Computed values

Ca2CdP2 (space group Cmc2_1) by r2SCAN, without spin-orbit coupling -> effective mass of electrons 0.46 mₑ
ordered CaSe0.5S0.5 (space group R-3m) by a calculation of effective masses (r2SCAN on HSE06's structure, without spin-orbit coupling) -> splitting between the spin-up and spin-down valence band maxima 0.00 eV
Mg2Pd3Sr (space group P6/mmm) by DFT (r2SCAN) -> volume per atom 19.9 Å³/atom
Cs2SrMgBr6 (space group P-3m1) by r2SCAN+rVV10 -> net magnetic moment μ 0.00 μB/atom
Br2FPt (space group Immm) by r2SCAN, from the optical spectrum -> intraband plasma frequency 3.38 eV
SrB2O4 (space group R-3) by r2SCAN, of the electrons alone, at long wavelengths -> optical anisotropy Δn 0.112, refr. index 1.574 [lab value: SrB2O4 (Pbcn): refractive index 1.65 (powder, at 589 nm, middle principal value, grain immersion)]
F8HfLi2Sr (space group I-4) by DFT (r2SCAN) -> density 4.94 g/cm^3, E_hull (compound itself excluded from the hull) 5 meV per atom, cohesion energy 5.38 eV per atom
Cs2P2Se6 (space group Immm) by PBE0 -> PBE0 band gap 2.50 eV
NaInSi2O6 (space group C2/c) by hybrid DFT (HSE06) -> εs 7.4
Pd3Pt3Ti2 (space group P6_3/mmc) by r2SCAN, from the Fermi surface -> average plasma frequency 1.55 eV
AgPbMgF5 (space group Pm) by DFT (r2SCAN) -> theoretical bandgap energy 3.59 eV
BeSiSr (space group P-6m2) by DFT (r2SCAN) -> r2SCAN plasma frequency 2.52 eV, ρ(300 K) for 8 nm × 8 nm wire from r2SCAN 72.5 uOhm cm, ρph(77 K) from Ziman's formula with r2SCAN 5.10 uOhm cm, temperature coefficient of the phonon-limited resistivity at 300 K in r2SCAN 0.43 % per K, Drude relaxation time at 300 K (r2SCAN) 14.4 fs, electrical resistivity anisotropy ratio (max/min) 2.25
CoO3Sr2 (space group C2/m) by DFT (r2SCAN) -> E_hull (compound itself excluded from the hull) 1 meV per atom
TmHg2Zn (space group Fm-3m) by a learned potential, at 300 K with vibrations, on a structure that the potential relaxed and DFT didn't -> vibrationally corrected equilibrium volume at 300 K (machine learning interatomic potential) 20.83 Å³/atom
CsRu2Sb2 (space group I4/mmm) by DFT (r2SCAN) -> net magnetic moment μ 0.00 μB/atom
F6LaLi2Rb (space group P4/mmm) by hybrid DFT (HSE06) -> theoretical minimum direct band gap 8.05 eV
Ga2N4Sr3 (space group Pnna) by hybrid DFT (HSE06) -> theoretical bandgap energy 2.76 eV
O6PmSbTi (space group P312) by DFT (r2SCAN) (remark: 4f levels left out) -> theoretical minimum direct band gap 3.65 eV
As2RaSr (space group P-62m) by r2SCAN+rVV10 -> density 5.54 g/cm^3, E_hull (compound itself excluded from the hull) 18 meV per atom, cohesion energy 3.64 eV per atom
AuO2Sc (space group R-3m) by DFT (r2SCAN) -> effective hole mass mh* along the direction of largest mass 1.70 mₑ, splitting between the top two valence bands at the VBM 1.47 eV, minimum energy separation to the next conduction band for states near the CBM 1.18 eV, minimum splitting between the top two valence bands near the VBM 1.37 eV, magnitude of the exchange splitting of the conduction band edge 0.00 eV, splitting between the spin-up and spin-down valence band maxima 0.00 eV
H2Mg3O4 (space group P-3m1) by r2SCAN+rVV10 -> volume per atom 8.4 Å³/atom
CaP2RhRu (space group P4/nmm) by DFT (r2SCAN) -> volume per atom 15.9 Å³/atom
O2Te (space group Pbcn) by r2SCAN+rVV10 -> formation energy from the elements -1.08 eV per atom [lab value: O2Te (P41212): formation enthalpy -77.3 kcal/mol (298 K)]
Ti2TlC (space group P63/mmc) by phonons alone in PBEsol, at 300 K -> electron mean free path at 300 K 19.8 nm
Ni6HgIn5 (space group Pmm2) by r2SCAN+rVV10 -> density 9.27 g/cm^3, cohesion energy 3.79 eV per atom, total density of states (TDOS) at EF 0.386 per eV per atom
η-AlF3 by r2SCAN+rVV10 -> lowest optical phonon frequency ω_opt(Γ) 175 cm^-1, maximum phonon frequency ω_max at Γ (with NAC) 766 cm^-1
AlO4Sb (space group I4_1md) by DFT (r2SCAN) -> r2SCAN-calculated ε_inf 3.67
vacancy-ordered double perovskite Br6Cs2Sn by hybrid DFT (HSE06) -> theoretical bandgap energy 2.50 eV
LaReSi (space group P4/nmm) by DFT (PBEsol) -> density 9.41 g/cm^3, total density of states (TDOS) at EF 0.78 per eV per atom
LaPtPb (space group P-62m) by isotropic Eliashberg theory in r2SCAN -> Tc (iso. Eliashberg, r2SCAN) 0.0 K
filled skutterudite P12Ru4Y by PBEsol, quasi-harmonic to first order -> PBEsol mean coefficient of linear thermal expansion (CLTE) between 300 and 1000 K 8.0 ppm/°C, orientationally averaged linear TEC α at T = 300 K (GGA-PBEsol) 7.1 ppm/°C, average Grüneisen parameter at 300 K (PBEsol) 1.62, isochoric thermal pressure coefficient at 300 K calculated with the PBEsol functional 3.76 MPa/K
BiHgNa (space group F-43m) by DFT (PBEsol) -> thermal pressure coefficient at 300 K (PBEsol) 2.43 MPa/K, adiabatic compression heating coefficient at 300 K calculated with PBEsol 14.2 K/GPa